A (0001) slab of alpha-quartz silica (7.3 Å film) was studied in HSE06@PBE, where its computed VBM–CBM gap equals 5.5 eV. Measurements on bulk SiO2 (quartz, P3121) find a band gap of 9.0 eV (approximate). Within DFT (PBE), Ga substituting for Ge in Co4GeSi3 (R3) (1 in 4) (remark: doubtful: it includes the strain energy of another functional's geometry) is found to have a substitutional energy of -0.2 eV. A (100) film of TiGa3 (about 8 Å thick) was studied in DFT (PBE), where its E_vac − EF equals 4.2 eV. A sheet of CdI2-type vanadium ditelluride (1 layer) was studied in PBE+D3(BJ), where its density of electronic states g(E) within roughly 0.2 eV on either side of the Fermi level equals 0.617 states/eV per atom, its spin polarization near the Fermi level equals -18.67 % and its largest atomic spin magnetic moment equals 0.750 μ_B. Within DFT (PBEsol), the (001) surface of GeSiO4 (C2) (19.0 Å film) is found to have a surface energy of 1.3 J m⁻². Within DFT (PBEsol), Ag2Au (C2/c) is found to have a ΔHf of 0.0 eV per atom. Within DFT (PBE), WZ gallium arsenide is found to have a lattice parameter along the a axis of 4.064 Å and a unit-cell parameter c of 6.699 Å. When GaAs (P63mc) is measured, a = 3.989, c = 6.564 Å (powder). A boron dopant on an aluminum site (site 3 of 3) in CoAg2Al3 (P3m1) (1 in 12) was studied in SCAN, where its density of electronic states g(E) within roughly 0.4 eV on either side of the Fermi level equals 0.384 states/eV per atom, its spin polarization near the Fermi level equals -20.07 %, its net magnetic moment of the simulation cell (spin only) equals 3.301 μ_B and its largest atomic spin magnetic moment equals 0.941 μ_B.